{"compound": "Bi3 Ca3 Zr2", "space_group": "P63/mcm, no. 193", "method": "r2SCAN+rVV10", "largest atomic magnetic moment [μB]": 0.44, "saturation magnetization [T]": 0.00, "absolute spin polarisation at the Fermi level [%]": 0.00, "energetic preference for ferromagnetism over the lowest-lying alternative ordering [meV per magnetic atom]": -32}
{"compound": "RbFeSe2", "space_group": "C2/c", "measured": "ordered moment 2.66 μB (powder, for Fe, neutron diffraction)", "method": "r2SCAN+rVV10", "largest atomic magnetic moment [μB]": 3.34, "saturation magnetization [T]": 0.00}
{"compound": "Ir1 Ni1 O6 W1", "space_group": "Cmm2, no. 35", "method": "DFT-r2SCAN", "largest atomic magnetic moment [μB]": 1.61, "saturation magnetization [T]": 0.00, "energetic preference for ferromagnetism over the lowest-lying alternative ordering [meV per magnetic atom]": -31}
{"compound": "Be1 Co2 Si1", "space_group": "Fm-3m, no. 225", "method": "DFT-r2SCAN", "largest atomic magnetic moment [μB]": 0.40, "saturation magnetization [T]": 0.00, "absolute spin polarisation at the Fermi level [%]": 0.00, "energetic preference for ferromagnetism over the lowest-lying alternative ordering [meV per magnetic atom]": -11}
{"compound": "Ba3 Se5 V1", "space_group": "P-3c1, no. 165", "method": "r2SCAN+rVV10", "remark": "the magnetic order is undecided", "largest atomic magnetic moment [μB]": 2.12, "saturation magnetization [T]": 0.11, "energetic preference for ferromagnetism over the lowest-lying alternative ordering [meV per magnetic atom]": 1}
{"compound": "Ag6 Bi1 C1 O11", "space_group": "Imm2, no. 44", "method": "r2SCAN+rVV10", "largest atomic magnetic moment [μB]": 0.08, "saturation magnetization [T]": 0.02, "absolute spin polarisation at the Fermi level [%]": 12, "energetic preference for ferromagnetism over the lowest-lying alternative ordering [meV per magnetic atom]": 6}
{"compound": "Co14 Fe12 Ga4 Rb1", "space_group": "P3m1, no. 156", "method": "DFT-r2SCAN", "remark": "the magnetic order is undecided", "largest atomic magnetic moment [μB]": 3.10, "saturation magnetization [T]": 1.68, "absolute spin polarisation at the Fermi level [%]": 6, "energetic preference for ferromagnetism over the lowest-lying alternative ordering [meV per magnetic atom]": 0.0}
{"compound": "Mn3Co4Si", "space_group": "I4/mmm", "method": "DFT-r2SCAN", "largest atomic magnetic moment [μB]": 3.13, "saturation magnetization [T]": 1.70, "absolute spin polarisation at the Fermi level [%]": 100, "energetic preference for ferromagnetism over the lowest-lying alternative ordering [meV per magnetic atom]": 107}